DFT results

Calculations on Cu1 Li1 S1 (P4/nmm) with HSEsol yield a magnetic moment of 0.00 μ_B/atom. With r2SCAN+rVV10, we obtain for Cd1 Mn2 O1 Se2 (I-4m2) a magnetic moment of 0.00 μ_B/atom. Calculations on Cs2MnF6 (Fm-3m) with r2SCAN+U (remark: the magnetic order is undecided) yield a magnetic moment of 0.33 μ_B/atom. With HSE, we obtain for Al1 Au1 Hf1 (F-43m) a magnetic moment of 0.00 μ_B/atom. With GGA-PBE, we obtain for Te (I4/mcm) a magnetic moment of 0.00 μ_B/atom. Calculations on Li1 Nb1 O6 Sc2 (R3) with r2SCANh yield a magnetic moment of 0.00 μ_B/atom. With r2SCAN+rVV10, we obtain for Sb1 Te2 Ti1 (R-3m) a magnetic moment of 0.00 μ_B/atom. With r2SCAN+rVV10, we obtain for Br1 Cl2 Ir3 Se3 (P-1) a magnetic moment of 0.00 μ_B/atom. With r²SCAN, we obtain for Ge1 Ir1 Na2 O6 (P21/c) a magnetic moment of 0.00 μ_B/atom. Calculations on As1 Te1 U1 (I4/mmm) with r2SCAN+rVV10 (remark: the magnetic order is undecided) yield a magnetic moment of 0.00 μ_B/atom. Experiment gives As1 Te1 U1 (I4/mmm) a saturation moment per atom of 0.43 μB (magnetization). Calculations on Al8 Fe4 Li1 (I4/mmm) with r²SCAN yield a magnetic moment of 0.58 μ_B/atom. With r²SCAN, we obtain for Bi1 La1 O6 Ra2 (R-3) a magnetic moment of 0.00 μ_B/atom. Calculations on Al2 Co1 Ni1 (Fm-3m) with r²SCAN yield a magnetic moment of 0.30 μ_B/atom. Calculations on Br3 Hf1 N3 Ti2 (Pmmn) with GGA-PBE yield a magnetic moment of 0.00 μ_B/atom. With r2SCAN+rVV10, we obtain for Br1 C6 Li1 (P-6m2) a magnetic moment of 0.00 μ_B/atom. With r²SCAN, we obtain for ordered Cd0.25Zn0.75S (P-43m) a magnetic moment of 0.00 μ_B/atom.